Calculated properties

Within r²SCAN, Cr2Ir3B4 in Cmmm is found to have a calculated band gap of 0.00 eV.

Bi2Se2S in P3m1 was studied in HSE, where its calculated band gap equals 1.25 eV.

BiClF$_{6}$Rb in Pm was studied in r²SCAN, where its magnetization M equals 0.00 Bohr magnetons per atom.

AuBi$_{2}$Sm in P4/nmm was studied in r2SCAN+rVV10 (remark: 4f moments left out), where its magnetization M equals 0.00 Bohr magnetons per atom.

Within r2SCAN+rVV10, RbTeTl in Pnma is found to have a shear modulus of elasticity of 5 GPa and an E of 14 GPa.

Within r2SCAN+rVV10, BiO$_{2}$Tl in Pmma is found to have a volume per atom of 20.0 A^3/atom.

Within r²SCAN, CdNa$_{2}$O$_{2}$ in P2$_{1}$/c is found to have an E$_{form}$ of -1.33 eV per atom.

As measured, Co (face-centered cubic, Fm-3m) has a formation enthalpy of 0.11 kcal/mol (298 K, relative to hexagonal Co). Within GGA-PBE, Co in P6$_{3}$/mmc is found to have an E$_{form}$ of 0.01 eV per atom.

When SmTl (Pm-3m) is measured, the volume is 28.09 Å³/atom (diffraction). SmTl in Cmcm was studied in GGA-PBE, where its volume per atom equals 30.5 A^3/atom.

Within DFT-LDA, Th3Fe in Pnma is found to have a calculated density of 12.65 g cm⁻³ and a D(E$_{F}$) of 1.26 per eV per atom.

Within r²SCAN, B$_{2}$Cr$_{2}$V in Cmmm is found to have a magnetization M of 0.00 Bohr magnetons per atom.

Within HSE, AgGaMgTe$_{3}$ in Cm is found to have a calculated band gap of 1.02 eV.

PtRuTe$_{4}$ in P2/m was studied in r²SCAN, where its gravimetric O$_{2}$ uptake in the first step equals 11.9 %.

BeO$_{4}$W in P3$_{1}$21 was studied in r²SCAN, where its E$_{form}$ equals -2.49 eV per atom.

Cr$_{3}$LiO$_{8}$ in C2/m was studied in r²SCAN, where its E$_{form}$ equals -2.03 eV per atom.

LiAuF6 in R-3 was studied in r²SCAN, where its degree of cancellation of the positive CTE contribution by negative thermal expansion (NTE) modes at room temperature, calculated with r2SCAN equals 0.0 %.